beta-Y2Si2O7 [C2/m] / PBE / shortest distance between two atoms: 1.636 Å
In4Se3S [Cm], sheet, 1 layer / HSE06@PBE / calculated band gap: 2.37 eV
CaAg [Cmcm] / r²SCAN / volume: 26.9 Å³/atom; vs observed: volume 27.22 Å³/atom (diffraction)
PbSeTeZn [R3m, no. 160] / LDA / calculated smallest direct gap: 0.988 eV
GeSi₄Sn [Imm2, no. 44] / PBE / lowest optical phonon at the zone centre (negative if imaginary): 77.31 cm⁻¹
AsCuN₂ (1 1 0) surface [I-42d, no. 122], t_film = 6.4 Å / SCAN / work function: 5.24 eV
Sc₂SeTe₂ [R-3m, no. 166], two-dimensional (2D) nanosheet, 2-layer / PBE+D3(BJ) / cleavage energy: 0.50 J/m2
LaNb₂O₈Y [C2, no. 5] / MACE-MPA-0 (machine-learned potential) / energy of formation: -3.27 eV/atom
BrMoP, two-dimensional (2D) nanosheet / PBE (remark: doubtful) / electron affinity: 3.25 eV
C₂NbTi [P4/mmm, no. 123] / PET-OMAD-S (machine-learned potential) / volume: 10.5 Å³/atom
AuPdSn₈ (0 1 0) surface [C222, no. 21], t_film = 11.7 Å / PBE / surface energy: 0.33 J/m2
AuInSn [R-3m, no. 166] / PBEsol (remark: without LO-TO splitting) / top optical phonon: 129 cm-1
Ge₄HfSi₄Ti₂Zr [C2, no. 5] / PET-OMAD-S (machine-learned potential) / bulk modulus: 123 GPa
Br₂CdCl₂Mg [Cm, no. 8], two-dimensional (2D) nanosheet, 1-layer-thick film / RPBE+D3 / calculated smallest direct gap: 3.821 eV
Al₁₂NbTaTi₂ [Pmmm, no. 47], Ta_Ti⁰ center, relative to the pure elements, supercell of 32 atoms / PET-MAD-S 1.6 (machine-learned potential) / defect formation energy: 0.21 eV
AlBiO₃ (11-20) surface [R-3, no. 148], t_film = 10.1 Å / SevenNet-0 (machine-learned potential) / surface energy: 0.62 J/m2
chalcopyrite CuGaS₂ (1 1 0) surface, t_film = 7.5 Å / WC / calculated smallest direct gap: 1.462 eV; vs observed: bulk CuGaS2 (chalcopyrite, I-42d): band gap 2.5 eV
orthorhombic BaCl2 [Pnma], (001) surface, 14.0 Å film / HSE06@PBE / calculated smallest direct gap: 6.451 eV
N₃Sc₂Y [P2/m, no. 10] / PET-MAD-S 1.6 (machine-learned potential) / energy of formation: -2.08 eV/atom
PtSiTi (1 1 0) surface [F-43m, no. 216], t_film = 10.4 Å / optB88-vdW (remark: doubtful: it includes the strain energy of another functional's geometry) / surface energy: 2.33 J/m2
Al₂InN₃ (1 1 0) surface [Cmc2₁, no. 36], t_film = 9.8 Å / r²SCAN / surface energy: 2.06 J/m2
ordered GaSe₀.₂₅S₀.₇₅ [P3m1, no. 156], I_Se center, 1 of 4 replaced / PBE+D4 (remark: doubtful: it includes the strain energy of another functional's geometry) / substitution energy: 1.39 eV
BiO₂ScSe [Cmcm, no. 63] / r²SCAN / energy of formation: -2.07 eV/atom
Bi₃SbTe₆ [Pm, no. 6], two-dimensional (2D) nanosheet, 2-layer / PBE+D3(BJ) (remark: doubtful) / ionization energy: 4.92 eV